DFT-r2SCAN gives ordered Fe3Sn0.5Si0.5 [P4/mmm] (uniaxial [110] strain of +3.6%, laterally clamped) a net moment of 1.80 μB/atom. HISS gives Ag3Mn3S8V [R-3m] a volume of 18.9 Å³/atom. DFT-HSE06 gives Au3Fe3Mn2Pt4 [P2/m] (lattice parameters set to Fe3Mn2Pt4Ni3 values) a density of states within about 0.4 eV of the Fermi level of 0.261 states/eV per atom, a spin polarisation near the Fermi level of -32.97 % and a largest spin moment on one atom of 4.044 μB. BLYP gives Cr2HfN [Cmmm] an energy of formation of -0.53 eV/atom. WC gives Au2CaGe2Sc [P-3m1] a density of states within about 0.2 eV of the Fermi level of 0.464 states/eV per atom. DFT-PBEsol predicts that NiSc [Pm-3m] has a volume of 15.2 Å³/atom. Experimentally, it has a volume of 15.94 Å³/atom (diffraction). MS-B86bl predicts that ordered CdGe0.5Si0.5N2 [I-42m] has a hole mass (harmonic mean over directions) of 1.444 m_e. PET-OMat-S (machine-learned potential) predicts that Nb3Pb2 [P4/mbm] has an energy of formation of 0.51 eV/atom.